We ran DFT-PBEsol on MnFeNiO4 (Imma) (+0.8% uniaxial strain along [100]) and found that its electronic density of states near the Fermi level (within about 0.4 eV) is 0.342 states/eV per atom, its electron spin polarization in an energy window around E_F is 72.74 %, its max. atomic spin moment m_s is 3.145 Bohr magnetons, its total energy per atom referenced to zero strain is 0.256 meV per atom and its σ (uniaxial, tension positive) is 1.349 GPa.
When rocksalt titanium mononitride (+1% uniaxial strain along [111]) is calculated with GFN1-xTB (tight binding) (remark: without LO-TO splitting), the highest phonon wavenumber at q = 0 (without LO–TO splitting) is 279 cm^-1.
When Ni4GeSi3 (Pmc21) is calculated with DFT-PBEsol, the cell parameter a is 3.342 Å, the cell parameter along the b axis is 11.18 Å, the lattice parameter c is 5.200 Å, the density is 6.695 g cm⁻³ and the average distance from each atom to its closest neighbor is 2.281 Å.
We ran DFT-r2SCAN on trigonal CoB2O4F (P32, no. 145) and found that its magnetic moment is 0.25 Bohr magnetons per atom.
When trigonal AlIn2P2As (P3m1, no. 156) is calculated with GFN1-xTB (tight binding), the lowest optical-branch frequency at the BZ center (negative for an imaginary mode) is 25.18 cm^-1.
When trigonal ordered InSe0.75S0.25 (P3m1, no. 156) is calculated with DFT (LDA) (remark: doubtful: the gap is so narrow that the bands may be inverted), the hole effective mass (harmonic mean over directions) is 0.087 m₀.
We ran DFT-r2SCAN on rhombohedral PbSi4C3Ge2 (R3m, no. 160) (at 6 GPa) and found that its electronic density of states near the Fermi level (within about 0.2 eV) is 0.152 states/eV per atom.
When cubic VCa3O4 (Pm-3m, no. 221) is calculated with DFT-r2SCAN, the Debye temperature Θ_D from the average sound velocity is 680.7 K.
We ran PET-MAD-S 1.6 (machine-learned potential) on hexagonal ordered CdBr1.5I0.5 (P-6m2, no. 187) and found that its V/N is 36.3 Å³ per atom.
When orthorhombic ordered Ba0.5Sr0.5Mn2O4 (Immm, no. 71) is calculated with PBE+U, the cell parameter a is 3.947 Å, the cell parameter along the b axis is 8.782 Å and the lattice parameter c is 11.64 Å.
We ran DFT-PBEsol on ZnCo2S4 (Fd-3m) and found that its density is 4.858 g cm⁻³, its average distance from each atom to its closest neighbor is 2.242 Å, its cell parameter a is 9.479 Å and its average distance from the Zn site to its 4 nearest neighbors is 2.312 Å.
When trigonal BNbC2 (P3m1, no. 156) is calculated with PET-OMat-S (machine-learned potential), the E_form is 0.62 eV atom⁻¹.
We ran DFT-PBEsol on hexagonal ordered Hf0.5Zr0.5N (P-6m2, no. 187) (+0.75% biaxial strain in the (10-10) plane) (remark: doubtful) and found that its Fermi velocity averaged over the Fermi surface is 4.769 10⁵ m/s.
When trigonal ordered Ge1.5Si1.5N4 (P31c, no. 159) (+1% biaxial strain in the (0001) plane) is calculated with DFT-r2SCAN, the cell parameter a is 8.037 Å, the lattice parameter c is 5.753 Å, the density is 4.274 g cm⁻³, the average distance from each atom to its closest neighbor is 1.768 Å, the d_min(N–first shell) is 1.740 Å and the maximum distance from N to its first-shell neighbors is 1.875 Å.
When B20 ruthenium monosilicide (+1.5% biaxial strain in the (110) plane) is calculated with DFT-PBE (remark: doubtful: the gap is so narrow that the bands may be crossed or inverted), the calculated direct gap E_g,dir is 0.300 eV. As measured, unstrained RuSi (P213) has a band gap of 0.31 eV (activated resistivity).
When FeNi (Pm-3m) is calculated with DFT-r2SCAN (remark: doubtful: it includes the strain energy of another functional's geometry), the E_form is 0.05 eV atom⁻¹.